First-principles data

tetragonal Zr2Ag3 (P4/nmm, no. 129), (100) biaxial strain, ε = -2%
functional: DFT (r2SCAN)
cell length c: 15.32 angstrom
calculated density: 8.768 g cm⁻³
average nearest-neighbor distance: 2.900 angstrom
smallest first-neighbour distance of silver: 2.862 angstrom
distance from Ag to its farthest first-shell neighbor: 3.631 angstrom
εzz (z normal to the (100) plane): 3.310 %

WC-type zirconium monotelluride, (10-10) biaxial strain, ε = +0.8%
functional: DFT (r2SCAN)
cell length c: 3.900 angstrom
calculated density: 7.430 g cm⁻³
average nearest-neighbor distance: 2.932 angstrom
smallest first-neighbour distance of tellurium: 2.932 angstrom
distance from Te to its farthest first-shell neighbor: 2.940 angstrom
εzz (z normal to the (10-10) plane): -0.828 %
lab value: unstrained ZrTe (P-6m2): a = 3.76, c = 3.86 Å (powder)

tetragonal YbRu2P2 (I4/mmm, no. 139)
functional: DFT (r2SCAN)
remark: doubtful
cell length c: 9.582 angstrom

tetragonal GeSi3 (I-42d, no. 122), [100] axis strained uniaxially by +1.5%
functional: hybrid DFT (HSE06)
cell length c: 10.95 angstrom
calculated density: 3.120 g cm⁻³
average nearest-neighbor distance: 2.373 angstrom
smallest first-neighbour distance of germanium: 2.408 angstrom
distance from Ge to its farthest first-shell neighbor: 2.408 angstrom
average transverse strain: -0.388 %

LuCuO2 (P63/mmc), -0.5% biaxial strain in the (10-10) plane
functional: DFT (r2SCAN)
cell length c: 11.32 angstrom
calculated density: 7.807 g cm⁻³
average nearest-neighbor distance: 1.912 angstrom
smallest first-neighbour distance of lutetium: 2.224 angstrom
distance from Lu to its farthest first-shell neighbor: 2.231 angstrom
εzz (z normal to the (10-10) plane): 0.424 %

trigonal BaCdCu2P2 (P-3m1, no. 164)
functional: DFT (r2SCAN)
remark: doubtful
cell length c: 8.023 angstrom
average distance from the Cd site to its 12 nearest neighbors: 2.880 angstrom

AlB2-type tantalum diboride, (10-10) biaxial strain, ε = -1.2%
functional: DFT (r2SCAN)
cell length c: 3.272 angstrom
calculated density: 12.52 g cm⁻³
average nearest-neighbor distance: 1.982 angstrom
smallest first-neighbour distance of tantalum: 2.411 angstrom
distance from Ta to its farthest first-shell neighbor: 2.428 angstrom
εzz (z normal to the (10-10) plane): 0.696 %
lab value: unstrained TaB2 (hexagonal, P6/mmm): a = 3.088, c = 3.226 Å, density = 12620 kg/m³

In4N2PSb (P3m1)
functional: DFT (r2SCAN)
remark: doubtful: the k-mesh, or the interpolation on it, may be too coarse
cell length c: 13.23 angstrom
distance from In to its farthest first-shell neighbor: 2.717 angstrom

delafossite RhPdO2, [11-20] axis strained uniaxially by -2%
functional: DFT (r2SCAN)
cell length c: 18.17 angstrom
calculated density: 8.389 g cm⁻³
average nearest-neighbor distance: 2.004 angstrom
smallest first-neighbour distance of oxygen: 1.999 angstrom
distance from O to its farthest first-shell neighbor: 2.029 angstrom
average transverse strain: 0.625 %
lab value: unstrained RhPdO2 (R-3m): a = 3.024, c = 18.096 Å (295 K, powder X-ray diffraction)

tetragonal iron monosulfide (P4/nmm, no. 129), [100] axis strained uniaxially by +2%
functional: r2SCAN+D3(BJ)
cell length c: 4.965 angstrom
calculated density: 4.630 g cm⁻³
average nearest-neighbor distance: 2.137 angstrom
smallest first-neighbour distance of iron: 2.137 angstrom
distance from Fe to its farthest first-shell neighbor: 2.155 angstrom
average transverse strain: -0.844 %
lab value: unstrained FeS (mackinawite, P4/nmm): a = 3.68, c = 5.04 Å, density = 4.3 g/cm³ (natural mineral, minor Ni, calculated from X-ray cell)

hexagonal SrAl2 (P6/mmm, no. 191)
functional: DFT-PBEsol
remark: doubtful
cell length c: 4.148 angstrom

tetragonal GeSi2 (I4_1/amd, no. 141), [100] axis strained uniaxially by +1%
functional: DFT (r2SCAN)
cell length c: 16.43 angstrom
calculated density: 3.393 g cm⁻³
average nearest-neighbor distance: 2.376 angstrom
smallest first-neighbour distance of silicon: 2.361 angstrom
distance from Si to its farthest first-shell neighbor: 2.407 angstrom
average transverse strain: -0.176 %

monoclinic Hg3Sb2AsP3 (Cm, no. 8)
functional: rVV10
remark: doubtful
cell length c: 7.573 angstrom

trigonal GaAl2NP2 (P3m1, no. 156), (0001) biaxial strain, ε = +0.5%
functional: hybrid DFT (HSE06)
remark: doubtful: the cell may not be fully relaxed
cell length c: 8.992 angstrom
εzz (z normal to the (0001) plane): -0.134 %

tetragonal LuNi2Si2 (I4/mmm, no. 139), [100] axis strained uniaxially by -1%
functional: DFT (r2SCAN)
cell length c: 9.486 angstrom
calculated density: 8.159 g cm⁻³
average nearest-neighbor distance: 2.407 angstrom
smallest first-neighbour distance of lutetium: 2.980 angstrom
distance from Lu to its farthest first-shell neighbor: 3.073 angstrom
average transverse strain: 0.260 %

3R-MoSe2 (R3m), +0.5% uniaxial strain along [1-100]
functional: HSE06+D3
cell length c: 19.59 angstrom
calculated density: 6.963 g cm⁻³
average nearest-neighbor distance: 2.506 angstrom
smallest first-neighbour distance of molybdenum: 2.505 angstrom
distance from Mo to its farthest first-shell neighbor: 2.510 angstrom
average transverse strain: -0.127 %
lab value: unstrained MoSe2 (3-layer polytype, R3m): a = 3.292, c = 19.392 Å (powder); unstrained MoSe2 (hexagonal, P63/mmc): density = 6.9806 g/cm³ (single crystal)

tetragonal Cs2PtF4Cl2 (I4/mmm, no. 139)
functional: DFT (r2SCAN)
remark: doubtful: two programs disagree under PBEsol
cell length c: 8.311 angstrom

La6MoO12 (R-3), -0.75% biaxial strain in the (10-10) plane
functional: DFT (r2SCAN)
cell length c: 9.864 angstrom
calculated density: 6.174 g cm⁻³
average nearest-neighbor distance: 2.185 angstrom
smallest first-neighbour distance of lanthanum: 2.319 angstrom
distance from La to its farthest first-shell neighbor: 2.773 angstrom
εzz (z normal to the (10-10) plane): 0.717 %

rhombohedral Y3ScO6 (R-3, no. 148), [11-20] axis strained uniaxially by -2%
functional: DFT (r2SCAN)
cell length c: 11.06 angstrom
calculated density: 4.836 g cm⁻³
average nearest-neighbor distance: 2.147 angstrom
smallest first-neighbour distance of scandium: 2.094 angstrom
distance from Sc to its farthest first-shell neighbor: 2.149 angstrom
average transverse strain: 0.642 %

rhombohedral graphite (C) (R-3m), -1% uniaxial strain along [11-20]
functional: r2SCAN+rVV10
cell length c: 10.02 angstrom
calculated density: 2.307 g cm⁻³
average nearest-neighbor distance: 1.409 angstrom
smallest first-neighbour distance of carbon: 1.409 angstrom
distance from C to its farthest first-shell neighbor: 1.417 angstrom
average transverse strain: 0.038 %
lab value: unstrained C (graphite β, rhombohedral, R-3m): a = 2.461, c = 10.064 Å (298 K); unstrained C (phase not stated): density = 2.25 g/cm³ (black form)

trigonal silver thioaluminate (P3m1, no. 156), (10-10) biaxial strain, ε = +1%
functional: hybrid DFT (HSE06)
cell length c: 6.926 angstrom
calculated density: 4.434 g cm⁻³
average nearest-neighbor distance: 2.411 angstrom
smallest first-neighbour distance of sulfur: 2.375 angstrom
distance from S to its farthest first-shell neighbor: 2.797 angstrom
εzz (z normal to the (10-10) plane): -0.697 %
lab value: unstrained AgAlS2 (chalcopyrite, I-42d): density = 3.94 g/cm³; unstrained AgAlS2 (P3m1): a = 3.5, c = 6.84 Å (diffraction)

rhombohedral KTlO (R-3m, no. 166)
functional: HSE06+D3
remark: doubtful: two programs disagree under rev-vdW-DF2
cell length c: 32.55 angstrom
average distance from the K site to its 4 nearest neighbors: 2.708 angstrom

rhombohedral TlTaF6 (R-3m, no. 166)
functional: hybrid DFT (HSE06)
remark: doubtful
cell length c: 8.252 angstrom

tetragonal Ti3Mo (P4/nmm, no. 129)
functional: DFT (r2SCAN)
remark: doubtful: two programs disagree under PBEsol
cell length c: 13.12 angstrom